Within EAM (force field), D022 Al3Ti (remark: doubtful: it relaxed to a cell whose proportions differ from the given one's by over 8%; without LO-TO splitting) is found to have a highest-frequency Γ mode without LO–TO splitting of 286 cm^-1. Within rev-vdW-DF2, ordered W0.5Mo0.5Se2 in P-6m2, hexagonal (remark: without LO-TO splitting) is found to have a highest-frequency Γ mode without LO–TO splitting of 343 cm^-1. Within PET-OMat-S+D3(BJ) (machine-learned potential), ordered AlSb0.75P0.25 in P-43m, cubic (-3% equibiaxial strain in (001), other strain components zero) (remark: without LO-TO splitting) is found to have a highest-frequency Γ mode without LO–TO splitting of 411 cm^-1. An isolated sheet of TaS2 was studied in PET-OMat-S (machine-learned potential) (remark: without LO-TO splitting), where its highest-frequency Γ mode without LO–TO splitting equals 365 cm^-1. In the lab, unstrained MgSiO3 (R-3) shows a highest zone-centre phonon of 802 cm⁻¹ (powder, 293 K, Raman spectroscopy). MgSiO3 in R3c, rhombohedral (+1.2% equibiaxial strain in (0001)) was studied in DFT (PBE) (remark: without LO-TO splitting), where its highest-frequency Γ mode without LO–TO splitting equals 791 cm^-1. PtTiSi in Pnma, orthorhombic (+2% equibiaxial strain in (010)) was studied in DFT (PBEsol) (remark: without LO-TO splitting), where its highest-frequency Γ mode without LO–TO splitting equals 433 cm^-1. In3PAs2 in Imm2, orthorhombic was studied in DFT (PBE) (remark: without LO-TO splitting), where its highest-frequency Γ mode without LO–TO splitting equals 294 cm^-1. Na2Sb2TeSe3 in Pm, monoclinic (-3% equibiaxial strain in (001), other strain components zero) was studied in DFT (PBEsol) (remark: without LO-TO splitting), where its highest-frequency Γ mode without LO–TO splitting equals 204 cm^-1.